Simulation summary

Crystal & Space group & Functional & Remark & Atomic volume [A^3/atom] & experiment \\
\hline
MnP-type NiSi & Pnma, no. 62 & PBE & - & 12 & volume 12.10 Å³/atom (diffraction) \\
cubic LaB$_6$ & Pm-3m, no. 221 & MS2 & - & 10 & volume 10.26 Å³/atom (diffraction) \\
rock-salt CaTe & - & LDA & - & 30 & volume 31.93 Å³/atom (diffraction) \\
α-quartz-type GaAsO$_4$ & - & vdW-DF3-opt2 & - & 14 & volume 13.61 Å³/atom (173 K, diffraction) \\
rock-salt PbSe & Fm-3m & r²SCAN+rVV10 & - & 29 & volume 28.71 Å³/atom (diffraction) \\
monoclinic H$_4$B$_2$O$_4$ & P2$_1$/c, no. 14 & revPBE & it relaxed far from the starting structure & 16 & volume 8.98 Å³/atom (273 K, diffraction) \\
orthorhombic LaTe$_3$ & Cmcm, no. 63 & LAK & - & 35 & - \\
cubic GdRh$_2$ & Fd-3m, no. 227 & r2SCAN & - & 18 & - \\
Pb7Bi4Se13 & C2/m & revTPSS & - & 29 & volume 28.80 Å³/atom (300 K, diffraction) \\
tetragonal AgGaS$_2$ & - & vdW-DF3-opt2 & - & 22 & volume 21.30 Å³/atom (diffraction) \\
orthorhombic SrGa$_2$S$_4$ & Fddd, no. 70 & r²SCAN+rVV10 & - & 23 & - \\
spinel Co$_3$S$_4$ & - & AM05 & - & 14 & volume 14.91 Å³/atom (diffraction) \\
alpha-Sm & - & SCAN & - & 33 & volume 33.12 Å³/atom (diffraction) \\
Cs$_2$AgBiCl$_6$ double perovskite & Fm-3m, no. 225 & AM05 & - & 31 & volume 31.43 Å³/atom (293 K, diffraction) \\
alpha-TeO2 & P41212 & optB88-vdW & - & 15 & volume 14.66 Å³/atom (diffraction) \\
CsCl-type HoRh & - & PBE+D3 & - & 19 & volume 19.26 Å³/atom (diffraction) \\